| Crystal | Space group | System | Functional | Calculated Eg [eV] | measured |
|---|---|---|---|---|---|
| Al2CuAgO4 | #187 | - | r²SCAN+rVV10 | 1.32 | - |
| Cu4SnGeS6 | Cm | +3% biaxial strain in the (100) plane, other dimensions held | GGA-PBEsol | 0.00 | - |
| cubic BAs | F-43m | +3.38% shear strain between [110] and [001] | r²SCAN0 | 2.45 | unstrained BAs (cubic (zinc blende), F-43m): band gap = 1.82 eV (single crystal, 300 K, UV-visible absorption) |
| AgCs5Cl4 | #139 | - | r²SCAN | 1.68 | - |
| Hg2MgSe2Te | #44 | - | r²SCAN | 0.42 | - |
| Fe4MgCaO6 | #12 | - | LDA | 0.00 | - |
| WV5N6 | #189 | - | HSE06 | 0.00 | - |
| Y2La3Mg | #123 | - | rev-vdW-DF2 | 0.00 | - |
| zinc germanate | #65 | using the Zn2SnO4 cell parameters | PBE0 | 2.93 | unstrained Zn2GeO4 (R-3): band gap = 4.9 eV (300 K) |
| Y2MgO4 | #63 | - | RS-DDH | 5.77 | - |
| Ga4NP2As | #160 | - | r²SCAN0 | 0.47 | - |
| Ti2ZrSe6 | #148 | - | optB86b-vdW | 0.00 | - |